Computed values

## alpha-manganese(II) molybdate [C2/m, no. 12]
BLYP results
volume per atom: 14.9 Å³/atom
expt.: volume = 14.23 Å³/atom (diffraction)

## Fe2MnSi [Fm-3m, no. 225]
vdW-DF2 results
remark: in its own antiferromagnetic order
net magnetization: 0.00 μ_B/atom
expt.: saturation moment per atom = 0.4625 μB (2 K, spontaneous magnetization)

## Na3As-type trisodium antimonide
BEEF-vdW results
lattice parameter along the a axis: 5.377 Å
c lattice constant: 9.552 Å
expt.: a = 5.36, c = 9.5 Å (α, hexagonal)

## CuP2 [P21/c]
DFT (PBEsol) results
formation enthalpy: -0.16 eV per atom
expt.: formation enthalpy = -29 kcal/mol (298 K)

## coulsonite (FeV2O4)
B3LYP results
net magnetization: 1.14 μ_B/atom
expt.: saturation moment per atom = 0.151 μB (spinel)

## AlB2-type magnesium diboride
r2SCAN, at 300 K with vibrations results
volume per atom: 9.7 Å³/atom
expt.: volume = 9.68 Å³/atom (diffraction)

## delta-aluminium oxide hydroxide [Pmn21, no. 31]
revPBE+D3 results
compression modulus: 167 GPa
expt.: bulk modulus = 162.9 GPa (single crystal, Brillouin scattering)

## zircon-type thulium(III) phosphate
PBE0 results
orientation-averaged shear modulus G: 73.8 GPa
isotropic Young's modulus: 191 GPa
Poisson's ratio (polycrystalline average): 0.296
elastic stiffness coefficient c11: 289 GPa
elastic stiffness coefficient c12: 31.6 GPa
elastic stiffness coefficient c13: 104 GPa
expt.: Young's modulus = 162 GPa (polycrystal, 98% dense), Poisson's ratio = 0.303 (polycrystal, 98% dense)

## sodium metaborate [R-3c, no. 167]
RPBE results
lattice parameter along the a axis: 12.131 Å
c lattice constant: 6.908 Å
expt.: a = 11.93, c = 6.46 Å

## PbBrF [P4/nmm]
optB86b-vdW results
formation enthalpy: -1.74 eV per atom

## chalcopyrite copper iron disulfide
hybrid DFT (HSE06) results
characteristic Debye temperature Θ: 317 K
expt.: Debye temperature = 319 K (tetragonal chalcopyrite, ceramic, 300 K, from elastic constants, derived from ultrasonic sound velocities)

## orthorhombic germanium(II) selenide
DFT (PBEsol) results
formation enthalpy: -0.23 eV per atom
expt.: formation enthalpy = -50.3 kJ/mol (298.15 K, fluorine combustion calorimetry)